DFT results

In the lab, O4TiZr (alloy, Pbcn) shows a formation enthalpy of -2024 kJ/mol (298.15 K, oxide-melt solution calorimetry). We ran rSCAN on O4TiZr in R-3m and found that its formation energy is -3.41 eV/atom.
When AgInW2O8 in I-4 is calculated with PBE, the formation energy is -1.69 eV/atom.
In the lab, Si3N4 (P63/m) shows a formation enthalpy of -828 kJ/mol, or -1.226 eV/atom (powder, 298.15 K, fluorine combustion calorimetry). When beta-Si3N4 in P63/m is calculated with PBE+D4 (remark: doubtful: it includes the strain energy of another functional's geometry), the formation energy is -1.21 eV/atom.
We ran PBE on Ru2Sn3 in P-4c2 (remark: doubtful: it includes the strain energy of another functional's geometry) and found that its formation energy is -0.14 eV/atom.
We ran PET-OMat-S (machine-learned potential) on KS3SeTeY3 in P-6 and found that its formation energy is -1.39 eV/atom.
Measurements on Br2CaH12O6 (P321) find a formation enthalpy of -597.2 kcal/mol, or -1.233 eV/atom (298 K). We ran LDA on Br2CaH12O6 in P321 (remark: doubtful: it includes the strain energy of another functional's geometry) and found that its formation energy is -1.51 eV/atom.
We ran MACE-MPA-0 (machine-learned potential) on SbNbSe4 in Cmmm and found that its formation energy is -0.32 eV/atom.
In experiments on O5Ta2 (β, orthorhombic), the formation enthalpy is -2047.3 kJ/mol. When O5Ta2 in C2/m is calculated with PBE (remark: doubtful: it includes the strain energy of another functional's geometry), the formation energy is -2.80 eV/atom.
We ran PBEsol on HfIrPZr in Pm (remark: doubtful: it includes the strain energy of another functional's geometry) and found that its formation energy is -1.09 eV/atom.
We ran BLYP on CuN2SnTl in P-4m2 and found that its formation energy is 0.63 eV/atom.
When CrWN2 in P-62m is calculated with rSCAN (remark: doubtful: it includes the strain energy of another functional's geometry), the formation energy is -0.51 eV/atom.
When Sn2OF5 in C2/m is calculated with PBE (remark: doubtful: it includes the strain energy of another functional's geometry), the formation energy is -2.27 eV/atom.
When a sheet of SnCdSSe is calculated with PBE, the formation energy is -0.33 eV/atom.
We ran PBEsol on MoNi3Pt2Si6 in P4mm and found that its formation energy is -0.51 eV/atom.
When PbSi2Ge3 in Cm is calculated with PBEsol (remark: doubtful: it includes the strain energy of another functional's geometry), the formation energy is 0.18 eV/atom.
When Mg2Se3TeZn2 in Pm is calculated with PBEsol, the formation energy is -0.85 eV/atom.